Computed values

At the SevenNet-l3i5 (machine-learned potential) level, Be2Si2PAs3 (space group C2) shows a ΔH_f of -0.3 eV atom⁻¹.
According to r²SCAN, Ti3CoS6 (space group No. 146) (R3 order with 50% unlike pairs) has a volume of 17 Å³/atom.
According to PET-OMat-S (machine-learned potential), TaNi3 (space group No. 221) has an incompressibility of 214 GPa.
At the AM05 level, NiRuF6 (space group No. 149) (-3% uniaxial strain along [1-100]) shows a net magnetization of 0.5 μB/atom.
According to r²SCAN, BeMn2Se2Te (space group No. 156) (remark: not the ground state; without LO-TO splitting) has a top zone-centre optical mode of 496 cm^-1.
At the TASK level, Sr2PtAuGa12 (space group No. 139) (+1% biaxial strain in the (100) plane) shows a density of electronic states g(E) within roughly 0.4 eV on either side of the Fermi level of 0.242 states/eV per atom.
As measured, SiC (P63mc) has a density of 3.2 g/cm³ (2H wurtzite, single crystal, X-ray density, X-ray diffraction) and a = 3.081, c = 5.037 Å (2H, 300 K). According to r²SCAN, wurtzite SiC (started as wurtzite) has a crystal density of 3.221 g cm⁻³, a nearest-neighbor distance averaged over all atoms of 1.883 Å, a cell parameter a of 3.075 Å, a unit-cell edge length c of 5.048 Å and a closest interatomic contact involving silicon of 1.883 Å.
At the r²SCAN level, K6ZnCdH10 (space group I-42m) (+2% biaxial strain in the (001) plane) shows a harmonic average of the effective mass of holes over crystal directions of 2.165 mₑ, a strain energy of 0.993 meV per atom and a ⟨σ_∥⟩ (tension positive) of 0.546 GPa.
At the WC level, MnSnCl6 (space group No. 149) (remark: not the ground state) shows a net magnetization of 0.6 μB/atom.
At the HSE level, Tl2MnSiTe4 (space group No. 121) shows a Debye characteristic temperature from elastic data of 133.7 K.
At the GGA-PBEsol level, Sc4FePt (space group No. 123) (remark: doubtful) shows a 589 nm extinction coefficient of 2.701.
At the B1WC level, Pb3S2Te (space group No. 164) (P3m1 order with 17% unlike pairs) shows a calculated electronic band gap of 0.9 eV.
According to HSE06+D3, C4H10N2O4 (space group No. 19) (-1% biaxial strain in the (001) plane) has a maximum distance from H to its first-shell neighbors of 1.093 Å.
According to GGA-PBEsol, Ag4Al (space group No. 166) (on the lattice of Ag4Sn) has a nearest-neighbor distance averaged over all atoms of 2.876 Å and an average of the 12 shortest interatomic distances from the Al site of 2.918 Å.
At the GLLB-SC level, Ge4SF6 (space group No. 146) shows a calculated smallest valence-to-conduction band gap at the same k-point of 4.998 eV.
According to r²SCAN, Mg12Zn2In3Ga (space group No. 174) (+3% biaxial strain in the (10-10) plane) has a volume of 22 Å³/atom.
According to r²SCAN, InSiO3 (space group No. 162) (-3% uniaxial strain along [1-100]) has a volume of 13 Å³/atom.
According to GGA-PBEsol, CaAs (space group No. 225) has a ΔH_f of -0.8 eV atom⁻¹.
At the GGA-PBEsol level, CoPt3Ni2Si3 (space group No. 44) (+1.5% uniaxial strain along [001]) shows a density of electronic states g(E) within roughly 0.2 eV on either side of the Fermi level of 0.707 states/eV per atom, a strain energy of 1.843 meV per atom and a stress along the uniaxial loading direction (positive for tension) of 2.815 GPa.
At the vdW-DF3-opt2 level, PbHgSe2 (space group Amm2) shows a density of electronic states g(E) within roughly 0.2 eV on either side of the Fermi level of 0.382 states/eV per atom and a mean magnitude of the group velocity on the Fermi surface of 3.838 10⁵ m/s.
At the r²SCAN level, Sn7C (space group Pm) shows a crystal density of 5.900 g cm⁻³, a nearest-neighbor distance averaged over all atoms of 2.528 Å, a cell parameter a of 7.214 Å, a lattice parameter b of 4.339 Å, a unit-cell edge length c of 7.580 Å and a conventional unit cell angle β of 90.30 degrees.
According to GGA-PBEsol, MnPt5Zn4 (space group P4/mmm) has a crystal density of 15.26 g cm⁻³, a nearest-neighbor distance averaged over all atoms of 2.656 Å, a cell parameter a of 2.843 Å, a unit-cell edge length c of 17.40 Å and an average of the 12 shortest interatomic distances from the Mn site of 2.730 Å.
According to r2SCAN+rVV10, VGaF3 (space group No. 221) (-1% biaxial strain in the (001) plane) has a highest spin moment of any atom of 2.342 μB, a strain energy of 1.802 meV per atom and a ⟨σ_∥⟩ (tension positive) of -2.148 GPa.
At the WC level, CSi7 (space group No. 115) shows a volume of 17 Å³/atom.
According to SevenNet-l3i5 (machine-learned potential), Cu4Rh (space group I4/m) (remark: without LO-TO splitting) has a top zone-centre optical mode of 224 cm^-1.
According to GGA-PBEsol, Ag2MgGeS2Se2 (space group No. 42) has a min. optical phonon freq. at Γ (imag. as negative) of 37.32 cm^-1.
At the HSE level, ScRhSnAl4 (space group No. 123) (+0.5% biaxial strain in the (100) plane) shows a density of electronic states g(E) within roughly 0.2 eV on either side of the Fermi level of 0.253 states/eV per atom, a strain energy of 0.600 meV per atom and a ⟨σ_∥⟩ (tension positive) of 1.085 GPa.
According to BEEF-vdW, La5Si4 (space group No. 12) has a density of electronic states g(E) within roughly 0.2 eV on either side of the Fermi level of 0.892 states/eV per atom.
At the rMS-RPBEl level, Ta2Mn3Al (space group P4/mmm) (-3.6% biaxial strain in the (110) plane) shows a density of electronic states g(E) within roughly 0.2 eV on either side of the Fermi level of 0.606 states/eV per atom, a spin polarization near the Fermi level of -68.63 %, a highest spin moment of any atom of 0.955 μB, a strain energy of 52.52 meV per atom and a ⟨σ_∥⟩ (tension positive) of -17.90 GPa.
At the SOGGA level, Mn3Co4Si (space group No. 123) shows a ΔH_f of -0.2 eV atom⁻¹.
In the lab, HgI (I4/mmm) shows a band gap of 2.37 eV (at 300 K, by optical absorption, on a single crystal). According to HSE06+D3(BJ), moschelite (HgI) (space group I4/mmm) (at 0.5 GPa) has a calculated electronic band gap of 2.1 eV.
According to r²SCAN, Ru2Ir2Co (space group R3m) has a density of electronic states g(E) within roughly 0.2 eV on either side of the Fermi level of 1.004 states/eV per atom, a spin polarization near the Fermi level of -15.05 % and a highest spin moment of any atom of 1.933 μB.